DFT results

r²SCAN gives tetragonal LaY2Cu (P4/mmm) a mean atomic volume of 28.2 Å^3/atom. r²SCAN predicts that rhombohedral Sc2Co3Ga (R-3m) (at 10 GPa) has a mean atomic volume of 13.1 Å^3/atom. WC gives tetragonal BaAu2O4 (I41/a) (+1.2% uniaxial strain along [001]) a mean atomic volume of 15.1 Å^3/atom. Measurements on unstrained BaAu2O4 (I41/a) find a volume of 15.14 Å³/atom (diffraction). GGA-PBEsol predicts that rhombohedral LuOH (R-3m) has a mean atomic volume of 11.5 Å^3/atom.